hexagonal zirconium dialuminide (ZrAl2) (P6/mmm) | mBEEF | density of states within about 0.4 eV of the Fermi level 0.428 states/eV per atom
tetragonal GaGe2SrZn (I-4m2) | HSE06 | elastic constant C33 81.04 GPa | elastic constant C44 34.52 GPa | Poisson's ratio (Hill average) 0.318
monoclinic zinc molybdate (ZnMoO4) (P21/c), -0.5% equibiaxial strain in (001) | r2SCAN (remark: without LO-TO splitting) | highest zone-center phonon frequency 1010 cm⁻¹ [measured: unstrained ZnMoO4 (P2/c): highest zone-centre phonon = 878 cm⁻¹ (powder, FT-Raman)]
monoclinic Li2Na2O4Sn (C2/m), +3% strain along the [100] axis, no transverse cell relaxation | PBEsol (remark: without LO-TO splitting) | highest zone-center phonon frequency 582 cm⁻¹
Nb2Cu3Ag (P-6m2) | HSE06 | calculated band gap 0.00 eV
tetragonal HgMgTe4Zn2 (P-4m2) | r2SCAN+D4 | calculated band gap 1.19 eV
hexagonal GaGeLa2Zn2 (P-6m2) | MS1 | density of states within about 0.2 eV of the Fermi level 0.947 states/eV per atom
tetragonal Al3Au2Sc2Zn (P-4m2) | HSE06 | volume 17.4 Å³ per atom
CoAl2Cu (P4/mmm) | r2SCAN+rVV10 | net magnetic moment 0.17 μB per atom
Fe2Ni2Al (R-3m) | optB86b-vdW | formation energy -0.22 eV per atom
GaB2P3 (P3m1), at 8 GPa | r2SCAN (remark: doubtful: the gap is so narrow that the bands may be crossed or inverted) | calculated band gap 0.03 eV
MgCd4SeS4 (I-4) | r2SCAN | mean electron effective mass 0.18 electron masses
BaZnOTe (Cmcm) | HSE06 | calculated band gap 2.52 eV
PtPbSeTe (Amm2) | r2SCAN+rVV10 | formation energy -0.22 eV per atom
monoclinic K2Na2O4Sn (C2/m), keeping the K2Na2PbO4 lattice | LDA | calculated smallest direct gap 1.216 eV
trigonal Ag2In2MgSr (P-3m1) | LDA | calculated band gap 0.00 eV